r2SCAN meta-GGA gives Mn₂Fe₂O₅ [C2/m] an enthalpy of formation of -1.79 eV/atom. r2SCAN+rVV10 predicts that HCl [Cmc21] has an enthalpy of formation of -0.63 eV/atom. r2SCAN meta-GGA gives MnNi3CuGa [C2] a magnetic moment per atom of 0.00 Bohr magnetons per atom. r2SCAN meta-GGA gives BaAgSb [P6̄m2] an average volume per atom of 31.9 A^3/atom. When BaAgSb (P63/mmc) is measured, the volume is 30.99 Å³/atom (diffraction). DFT (PBE) predicts that TiMnNi2Ga2 [P63/mmc] has an average volume per atom of 13.3 A^3/atom. r2SCAN meta-GGA gives Ag₃Ni₂O₄ [P6₃/mmc] an average volume per atom of 11.6 A^3/atom. Experiment gives it a volume of 11.72 Å³/atom (diffraction). r2SCAN meta-GGA gives CsKAlF₅ [Pmmm] an enthalpy of formation of -3.52 eV/atom. r2SCAN meta-GGA gives HfNbSi₄ [Amm2] a crystal density of 6.83 g/cm^3, a signed distance to the hull of all other phases (positive above) of 90 meV atom⁻¹, a crystal binding energy relative to isolated atoms of 5.71 eV/atom and a Fermi-level density of states of 0.40 per eV per atom. PET-OMAD, Reuss's bound at 300 K (on a structure that the potential relaxed and DFT didn't) predicts that AlRuReO₆ [P4₂nm] has a MLFF Reuss bound on the bulk modulus at T = 300 K of 233 GPa. r2SCAN+rVV10 predicts that Cs2CrPS5 [P21/m] has a magnetic moment per atom of 0.00 Bohr magnetons per atom. r2SCAN meta-GGA gives SrGeP2 [I-4m2] an average volume per atom of 22.6 A^3/atom. r2SCAN meta-GGA gives Na₃AlP₂ [Ibam] a crystal density of 1.97 g/cm^3, a signed distance to the hull of all other phases (positive above) of -67 meV atom⁻¹ and a crystal binding energy relative to isolated atoms of 2.93 eV/atom. Measurements on it find a density of 1.94 g/cm³ (orthorhombic, calculated from X-ray cell). DFT (PBE) predicts that UPt₄Hg [F4̄3m] has an enthalpy of formation of -0.53 eV/atom. r2SCAN meta-GGA gives Zn2Ni3RuO8 [R-3m] a magnetic moment per atom of 0.14 Bohr magnetons per atom. DFT (PBE) predicts that Sc₂Si [Fm3̄m] has a magnetic moment per atom of 0.00 Bohr magnetons per atom. DFT (PBE) predicts that Sr₂TiH₆ [P3̄m1] has an enthalpy of formation of -0.39 eV/atom. HSEsol predicts that KAlSe₂ [C2/c] has a computed VBM–CBM gap of 3.55 eV. HSE06 hybrid DFT gives LiSrNbO4 [I-4] an enthalpy of formation of -2.77 eV/atom. r2SCAN meta-GGA gives Bi₂Mn₂Ru₃O₁₃ [Cm] a magnetic moment per atom of 0.00 Bohr magnetons per atom. r2SCAN meta-GGA gives Na₃Mg₂HgAs₃ [P4/nmm] a crystal density of 4.30 g/cm^3, a signed distance to the hull of all other phases (positive above) of 35 meV atom⁻¹, a crystal binding energy relative to isolated atoms of 2.36 eV/atom and a Fermi-level density of states of 0.022 per eV per atom. r2SCAN+rVV10 gives CsTaS₃ [P6₃mc] a magnetic moment per atom of 0.00 Bohr magnetons per atom. r2SCAN meta-GGA gives Ag₂HgGeTe₄ [I4̄] an enthalpy of formation of -0.13 eV/atom. r2SCAN meta-GGA gives Na3OsN3 [Cmc21] a maximum local magnetic moment of 0.36 μB, a volume magnetization μ0M of 0.00 T, an absolute spin polarisation at the Fermi level of 0.0 % and an energy advantage of parallel spin alignment over the best alternative arrangement of -8 meV per magnetic atom. DFT (PBE) gives Sc₄Ni₃Be₃Si₂ [Amm2] a crystal density of 4.47 g/cm^3, a signed distance to the hull of all other phases (positive above) of 43 meV atom⁻¹, a crystal binding energy relative to isolated atoms of 4.81 eV/atom and a Fermi-level density of states of 0.58 per eV per atom.